Computed values

Q: What does r²SCAN+rVV10 give for Ba2PtGeBN (space group Imm2)?
A: The mass density is 6.61 g/cm3, the energy relative to competing phases is 88 meV/atom, the cohesive energy of the solid is 5.24 eV/atom and the total density of states (TDOS) at E_F is 0.35 per eV per atom.

Task: estimate the HSEsol result for β-Zn₃(PO₄)₂.
Answer: mean atomic volume 11 Å^3/atom
Experimentally, Zn3(PO4)2 (C2/c) has a volume of 12.80 Å³/atom (diffraction).

Task: estimate the the study of a defect (r²SCAN, against HSE06's band edges) result for Neᵢ in BaBeO₂ (space group R3̄c).
Answer: ΔH_f of the defect at E_F = E_VBM + E_g/2 in its most favorable growth limit 0.70 eV and formation energy of the interstitial with the Fermi level at midgap, referenced to the pure element 0.70 eV

Q: What does r²SCAN give for a (213̄4) slab of Sc₇AlO₁₂ (space group R3̄)?
A: The valence band maximum below the vacuum level is 5.7 eV.

Q: What does r²SCAN+rVV10 give for a (111̄) slab of Cd₆ZnSb₂Te₄ (space group C2) (remark: may be polar)?
A: The surface energy per unit area is 0.5 J/m2.

Task: estimate the r²SCAN result for NbV₃O₁₀ (space group Pmn2₁).
Answer: modulus of elasticity in shear 27 GPa and modulus of elasticity in tension 66 GPa

Task: estimate the r²SCAN result for a (101) slab of Fe₄Pd₄B (space group I4/mmm).
Answer: work function φ 4.7 eV

Q: What does r²SCAN give for NaLiMgZn₂Sn₂S₈ (space group P4̄)?
A: The E_form is -0.9 eV/atom.